Computed values

Q: What does r2SCAN give for Eu3MgSi2O8 [C2/c]?
A: The enthalpy of formation is -3.20 eV atom⁻¹.

As measured, HgO (P3121) has a formation enthalpy of -90.5 kJ/mol, or -0.469 eV/atom (yellow, hexagonal).
Q: What does r2SCAN give for cinnabar-type mercury oxide [P3_121]?
A: The enthalpy of formation is -0.40 eV atom⁻¹.

Q: What does rev-vdW-DF2 give for LiPaN2 (lithium protactinium nitride) [R-3m]?
A: The enthalpy of formation is -1.50 eV atom⁻¹.

Q: What does r2SCAN give for SrPtSi3 (strontium platinum silicide) [I4mm]?
A: The enthalpy of formation is -0.69 eV atom⁻¹.

Q: What does r²SCAN+D4 give for AcAsS [Pnma]?
A: The enthalpy of formation is -1.90 eV atom⁻¹.

Q: What does r²SCAN+rVV10 give for AgSe [R-3m]?
A: The enthalpy of formation is 0.03 eV atom⁻¹.

Q: What does r2SCAN give for Lu7Pd2Te2 (lutetium palladium telluride) [Imm2]?
A: The enthalpy of formation is -0.88 eV atom⁻¹.

Q: What does r²SCAN+D4 give for AcTeBr [Pmmn]?
A: The enthalpy of formation is -2.00 eV atom⁻¹.

Q: What does r²SCAN+rVV10 give for CaMn2N2 [P-3m1]?
A: The enthalpy of formation is -0.79 eV atom⁻¹.

Task: estimate the r²SCAN+rVV10 result for BaAg2Se2 [Pnma].
Answer: enthalpy of formation -1.05 eV atom⁻¹

Q: What does r2SCAN give for Sr2CuScO4 [P4/mmm]?
A: The enthalpy of formation is -2.77 eV atom⁻¹.

Q: What does r²SCAN+D4 give for RhTe3 (rhodium telluride) [Pnnm]?
A: The enthalpy of formation is -0.37 eV atom⁻¹.

Task: estimate the r2SCAN result for Bi2Ga4O9 (bismuth gallium oxide) [Pbam].
Answer: enthalpy of formation -1.84 eV atom⁻¹

Task: estimate the r2SCAN result for CsH2F3 [C2].
Answer: enthalpy of formation -2.19 eV atom⁻¹

Task: estimate the r2SCAN result for Cs3MoN3 [C2/m].
Answer: enthalpy of formation -0.45 eV atom⁻¹

Task: estimate the r2SCAN result for Be2B2O5 [I-42m].
Answer: enthalpy of formation -2.65 eV atom⁻¹

Task: estimate the optB86b-vdW result for GeAs2Te4 [R-3m].
Answer: enthalpy of formation -0.03 eV atom⁻¹

Q: What does PBEsol give for Li11Sn4 [Pm-3m]?
A: The enthalpy of formation is -0.34 eV atom⁻¹.

Task: estimate the r²SCAN+rVV10 result for BaCdTe2 (barium cadmium telluride) [P2_1/c].
Answer: enthalpy of formation -1.25 eV atom⁻¹

Q: What does r2SCAN give for Ba3Ti3O6(BO3)2 [P31m] (no spin)?
A: The enthalpy of formation is -3.22 eV atom⁻¹.

Q: What does r2SCAN give for Zr2TaCN2 [P-3m1]?
A: The enthalpy of formation is -1.35 eV atom⁻¹.

Task: estimate the r²SCAN+rVV10 result for CuCdSbSe4 [I-4].
Answer: enthalpy of formation -0.30 eV atom⁻¹

Experimentally, ZrIn2 (I41/amd) has a formation enthalpy of -114.6 kJ/mol (298 K, drop solution calorimetry in liquid aluminium).
Q: What does r2SCAN give for intermetallic ZrIn2 [Cmmm]?
A: The enthalpy of formation is -0.40 eV atom⁻¹.

Q: What does r2SCAN give for Hf2PTe [P63/mmc]?
A: The enthalpy of formation is -1.14 eV atom⁻¹.